ScTiSnN (scandium titanium tin nitride) [P-3m1, no. 164] by hybrid DFT (HSE06) -> average DOS within approximately ±0.4 eV of the Fermi level 0.371 states/eV per atom
ScGa₃Al₃N₇ (scandium gallium aluminum nitride) [R3m, no. 160], silicon incorporated on the gallium sublattice (site 1 of 3), 8.33% Si by hybrid DFT (HSE06) (remark: doubtful: the run may have ended in a false, metastable or unconverged electronic or spin state) -> calculated energy gap between occupied and unoccupied states 0.000 eV
Zr3Se4Te2, sheet by DFT-PBEsol (remark: doubtful: the k-mesh, or the interpolation on it, may be too coarse) -> electron work function 5.14 eV
intermetallic V₆WMo [P4/mmm, no. 123], neutral vanadium vacancy (site 3 of 3), 32-atom cell by HISS -> average DOS within approximately ±0.4 eV of the Fermi level 0.945 states/eV per atom
intermetallic Hf₃RhCu₂(101) surface [P4/mmm, no. 123], 9.2 Å film by r2SCAN+SOC (remark: doubtful: it includes the strain energy of another functional's geometry) -> E_surf 2.09 J m⁻²
PbGe2Si5 [Fmm2] by B3LYP -> photon energy at which the absorption coefficient reaches 10 μm⁻¹ 2.799 eV, optical reflectivity at a wavelength of 589 nm 35.06 %, real refractive index (589 nm) 3.904, k (589 nm) 0.017, real refractive index (193 nm) 1.425, k (193 nm) 3.299
Rb2RuI6 [Fm-3m], (111) surface, 12.7 Å film by DFT-PBEsol -> highest spin moment of any atom 1.294 Bohr magnetons
Sc₂MnTeO₈ [Cmmm, no. 65], neutral oxygen vacancy (next to 1 Mn and 2 Sc), 24-atom cell by DFT (r2SCAN) -> net μ_spin per cell 8 Bohr magnetons, highest spin moment of any atom 3.418 Bohr magnetons
intermetallic Mg₅Zn₃ [P6₃/mcm, no. 193], tin incorporated on the zinc sublattice, 1 in 12 by DFT-PBEsol -> average DOS within approximately ±0.4 eV of the Fermi level 0.370 states/eV per atom
K3NbSe2Te2 [Fmm2], (110) surface, 20.2 Å film by r2SCAN+D3(BJ) -> IP 5.39 eV
NbMo₃Se₄Te₄ [P3m1, no. 156], iron incorporated on the molybdenum sublattice (next to 6 Te), 8.33% Fe by PBEsol+DMFT -> largest long-lived d-shell local moment in the paramagnetic state 1.134 Bohr magnetons, max. instantaneous d moment 2.059 Bohr magnetons
Cs₂PdSb₂ (cesium palladium antimonide) [Cmcm, no. 63], (010) slab, 7.5 Å film by DFT (r2SCAN) -> IP 2.39 eV
MgO [Fm-3m] by B1WC -> calculated widest band gap in the vicinity of the Fermi level 6.342 eV, calculated energy gap between occupied and unoccupied states 6.342 eV; vs observed: band gap = 7.83 eV (rock salt)
Mn₃TeO₈ [C2/m, no. 12], neutral oxygen vacancy (site 1 of 3), 36-atom cell, from the pure elements by DFT (r2SCAN) (remark: not the ground state) -> E_f 3.19 eV
intermetallic Au₄CuGa₂ [Pbam, no. 55], neutral gallium antisite on the copper site, 28-atom cell, from the pure elements by hybrid DFT (HSE06) (remark: doubtful: it includes the strain energy of another functional's geometry) -> E_f -0.05 eV
RbSiH3 [P21/m], (110) surface, 14.0 Å film by PBEsol+D3(BJ) -> IP 4.12 eV